Computed values

crystal  space group  system  functional  remark  result  observed
alpha-silicon nitride  -  +0.8% uniaxial strain along [11-20]  PBE0@PBE  -  calculated minimum direct energy gap 6.759 eV  unstrained Si3N4 (P31c): optical gap = 5.6 eV (powder, diffuse reflectance edge)
cubic Li8S3O  Pm-3m  +0.75% biaxial strain in the (001) plane  DFT (PBE)  -  D_calc 1.691 g/cm^3; avg. NN distance r_NN 2.275 Å; smallest first-neighbour distance of sulfur 2.426 Å; longest S–neighbour distance in the first coordination sphere 2.429 Å; relative change in the (001) interplanar spacing -0.260 %  -
trigonal Ti3GeO8  P3m1  +2% biaxial strain in the (11-20) plane  optB88-vdW  -  ΔE vs. the undeformed cell 5.603 meV atom⁻¹; average of the two in-plane principal stresses (tension taken as positive) 1.992 GPa  -
orthorhombic Ba3Ti2SnO9  Cmmm  -2.4% uniaxial strain along [100]  SevenNet-0 (machine-learned potential)  -  ΔE vs. the undeformed cell 6.121 meV atom⁻¹; σ (uniaxial, tension positive) -6.036 GPa  -
monoclinic HfSi5N8  Pm  +3.6% biaxial strain in the (001) plane, other dimensions held  DFT (PBEsol)  -  electron band mass 0.61 m0  -
CsH2PO4  P21/m  -  PET-MAD-S 1.6 (machine-learned potential)  -  atomic volume 14.5 A^3/atom  volume = 14.67 Å³/atom (diffraction)
orthorhombic MnFe2CoNi8  Pmm2  -  RPBE  doubtful: it includes the strain energy of another functional's geometry  formation energy per atom -0.10 eV atom⁻¹  -
trigonal Hg4SeTe3  P3m1  on the lattice of Cd4SeTe3  HSE06+D3(BJ)  -  calculated band gap E_g 0.00 eV  -